With LDA, we obtain for an isolated sheet of S3Sb2 a ⟨dNN⟩ of 2.505 Å, an out-of-plane distance between the outermost atoms of 4.936 Å, a unit-cell edge length a of 3.788 Å, a length of lattice vector b of 10.63 Å and a mean bond length at the S site for 3-fold coordination of 2.668 Å. With WC, we obtain for a B2 AlCo(110) slab (film thickness 9.9 Å) a density of states within about 0.2 eV of the Fermi energy of 0.555 states/eV per atom. Calculations on the point defect Te_Se⁰ in PtSeTe (P3m1, trigonal) (pure-element reservoirs, 27-atom supercell) with PBE (remark: doubtful: it includes the strain energy of another functional's geometry) yield an E_f of 0.29 eV. With r2SCAN, we obtain for an isolated sheet of NiPS3 (C2/m, monoclinic) (N = 2 layers) (remark: not the ground state) a CBM depth below vacuum of 4.89 eV. With PBEsol, we obtain for the point defect As_P in gallium phosphide GaP (site fraction 1/16) a unit-cell edge length a of 5.449 Å, a mean dopant-site bond length (CN = 4) of 2.424 Å and an atomic volume change ΔΩ/Ω0 of 0.833 %. With r2SCAN, we obtain for HfZr2N3 (I4/mmm) a density of states within about 0.2 eV of the Fermi energy of 0.297 states/eV per atom. Calculations on a B1 InN(001) slab (film thickness 11.6 Å) with PET-OMat-S (machine-learned potential) yield a surface formation energy of 0.67 J m⁻². Calculations on the Ir-Sn compound IrSn2 (Fm-3m, cubic) with PBEsol yield a density of states within about 0.4 eV of the Fermi energy of 0.413 states/eV per atom. With PBEsol, we obtain for the (100) surface plane of magnesium zinc sulfide MgZn4S5 (I-4, tetragonal) (film thickness 12.8 Å) a CBM depth below vacuum of 4.42 eV. Calculations on a GeHfO4(010) slab (Cmmm, orthorhombic) (film thickness 6.7 Å) with PBEsol yield an ionization potential of 7.58 eV. Calculations on the point defect S_Se⁰ in Pt3S5Se (P3m1, trigonal) (pure-element reservoirs, 36-atom supercell) with PBE+D3(BJ) yield an E_f of -0.23 eV. Calculations on the scandium indium gallium oxide Sc2InGaO6 (R3, rhombohedral) with SevenNet-l3i5 (machine-learned potential) yield a Hill-averaged shear modulus GH of 69.23 GPa, an E_VRH of 182.7 GPa, a maximum zone-centre vibrational frequency of the computational cell of 616.1 cm⁻¹, an alloy formation enthalpy from the R32 parent compounds ScInO3 and ScGaO3 of -0.055 meV per atom, a Poisson's ratio νH in the Hill approximation of 0.319 and a speed of sound (longitudinal, polycrystalline) of 7.058 km/s. Calculations on a neutral Ga-on-Se antisite in a sheet of Ga2SeS (36-atom cell) with PBE yield a highest spin magnetic moment among all atomic sites of 0.121 μ_B. When MgZnO2 (alloy, P63mc) is measured, the band gap is 4.5 eV (film). With PBEsol, we obtain for the (110) surface plane of magnesium zinc oxide MgZnO2 (P4/mmm, tetragonal) (film thickness 10.6 Å) a theoretical direct band gap of 2.659 eV. With r2SCAN, we obtain for KTlTiF6 (P3m1) a formation energy per atom of -3.26 eV atom⁻¹. With PET-OMAD-S (machine-learned potential), we obtain for the point defect V_N⁰ in zirconium nitride ZrN (P63/mmc, hexagonal) (supercell size: 36 atoms, chemical potential limit: Zr-rich) an E_f of -0.57 eV.